FeMn2Ni4Pt in Amm2 | PBEsol | mean density of states in a window of roughly ±0.4 eV centred on E_F 1.175 states/eV per atom | spin polarization ratio near the Fermi energy -3.71 % | largest local spin magnetic moment μ_spin 3.135 μB
Mn2FeCo in C2/m, 2 + 2 superlattice | vdW-DF2 | mean density of states in a window of roughly ±0.4 eV centred on E_F 1.343 states/eV per atom
Hf2N3Y in P-3m1 | revTPSS | mean density of states in a window of roughly ±0.4 eV centred on E_F 0.250 states/eV per atom
dinickel nitride in Pnnm | PBEsol | mean density of states in a window of roughly ±0.4 eV centred on E_F 0.937 states/eV per atom
tungsten semicarbide in Pbcn | r2SCAN | mean density of states in a window of roughly ±0.4 eV centred on E_F 0.460 states/eV per atom
trinickel silicide in Pm-3m | LDA | mean density of states in a window of roughly ±0.4 eV centred on E_F 0.623 states/eV per atom
Ni2S3Se3Te in P-31m, superlattice with 2/2 periodicity | HSE06 | mean density of states in a window of roughly ±0.4 eV centred on E_F 0.492 states/eV per atom
STi3 in Cmcm | r2SCAN+SOC | mean density of states in a window of roughly ±0.4 eV centred on E_F 0.738 states/eV per atom
NbNi2 in Immm | TPSS | mean density of states in a window of roughly ±0.4 eV centred on E_F 0.748 states/eV per atom
CoTi in Pm-3m | AM05 | mean density of states in a window of roughly ±0.4 eV centred on E_F 1.257 states/eV per atom | spin polarization ratio near the Fermi energy 4.22 % | largest local spin magnetic moment μ_spin 0.409 μB
ordered Ni3Si0.5Ge0.5 in R-3m, superlattice with 2/2 periodicity | SCAN+rVV10 | mean density of states in a window of roughly ±0.4 eV centred on E_F 0.619 states/eV per atom
AsBiLaPdRh in P4/nmm | r2SCAN | mean density of states in a window of roughly ±0.4 eV centred on E_F 0.415 states/eV per atom
Au2Cu4Pd in P-4m2 | TASK | mean density of states in a window of roughly ±0.4 eV centred on E_F 0.266 states/eV per atom
ordered NbSe0.5S0.5 in Pmm2, superlattice with 2/2 periodicity | TPSS | mean density of states in a window of roughly ±0.4 eV centred on E_F 0.668 states/eV per atom
rock-salt NbC in Fm-3m | rMS-RPBEl | mean density of states in a window of roughly ±0.4 eV centred on E_F 0.355 states/eV per atom
NiTi2 in I4/mmm | PBEsol | mean density of states in a window of roughly ±0.4 eV centred on E_F 0.866 states/eV per atom
Mo3NbTa2 in R-3m | MVS | mean density of states in a window of roughly ±0.4 eV centred on E_F 0.659 states/eV per atom
tungsten diboride in R-3m | r2SCAN+SOC | mean density of states in a window of roughly ±0.4 eV centred on E_F 0.146 states/eV per atom
CCrHfN in Pmma, superlattice with 2/2 periodicity | GAM | mean density of states in a window of roughly ±0.4 eV centred on E_F 0.377 states/eV per atom | spin polarization ratio near the Fermi energy 54.97 % | largest local spin magnetic moment μ_spin 2.890 μB
W2HfVS8 in Pmm2, 1 + 1 superlattice | rev-vdW-DF2 | mean density of states in a window of roughly ±0.4 eV centred on E_F 0.531 states/eV per atom
dizirconium carbide in P-3m1 | rSCAN | mean density of states in a window of roughly ±0.4 eV centred on E_F 0.740 states/eV per atom
Hf2S2Se5Sn2Te in P3m1, superlattice with 2/2 periodicity | rev-vdW-DF2 | mean density of states in a window of roughly ±0.4 eV centred on E_F 0.150 states/eV per atom
AuCeGe in P6_3mc | TM | mean density of states in a window of roughly ±0.4 eV centred on E_F 1.303 states/eV per atom | spin polarization ratio near the Fermi energy 70.55 % | largest local spin magnetic moment μ_spin 0.892 μB; vs measured: ordered moment 1.05 μB (for Ce, 1.5 K, neutron powder diffraction)
Bi2NiSn in P3m1 | r2SCAN | mean density of states in a window of roughly ±0.4 eV centred on E_F 0.600 states/eV per atom
Hf4Ir3Rh3 in Cmmm, superlattice with 1/1 periodicity | PBEsol | mean density of states in a window of roughly ±0.4 eV centred on E_F 0.691 states/eV per atom
MnP-type PdSi in Pnma | AM05 | mean density of states in a window of roughly ±0.4 eV centred on E_F 0.275 states/eV per atom
BaSrO8 in P2/m, 2 + 2 superlattice | r2SCAN (remark: doubtful: the cells may differ in a second way, such as a distortion that only some of them made, so their differences needn't come from the stated change) | mean density of states in a window of roughly ±0.4 eV centred on E_F 0.780 states/eV per atom
Fe2Pd4CuAg in P4/mmm, 1 + 1 superlattice | WC | mean density of states in a window of roughly ±0.4 eV centred on E_F 0.711 states/eV per atom | spin polarization ratio near the Fermi energy -47.42 % | largest local spin magnetic moment μ_spin 2.926 μB | MAE (positive for easy axis) -0.004 meV/atom | magnetocrystalline anisotropy constant K (K > 0 for an easy axis) -0.041 MJ/m³ | orbital magnetic moment of the most magnetic element 0.079 μB
Ag4InGa in Amm2, 1 + 1 superlattice | WC | mean density of states in a window of roughly ±0.4 eV centred on E_F 0.280 states/eV per atom
cubic BaNbO3 | LDA | mean density of states in a window of roughly ±0.4 eV centred on E_F 0.250 states/eV per atom
AgInSSe in R-3m, superlattice with 2/2 periodicity | PBEsol (remark: doubtful: the average over energy may be far from the value at the Fermi level itself, and can even change the other way) | mean density of states in a window of roughly ±0.4 eV centred on E_F 0.311 states/eV per atom
TaNbB4 in P6/mmm, 1 + 1 superlattice | PBEsol | mean density of states in a window of roughly ±0.4 eV centred on E_F 0.321 states/eV per atom | G_VRH 216.4 GPa | aggregate Young's modulus Y (VRH) 526.8 GPa | elastic modulus C11 620.5 GPa | elastic modulus C13 198.9 GPa | elastic modulus C33 479.6 GPa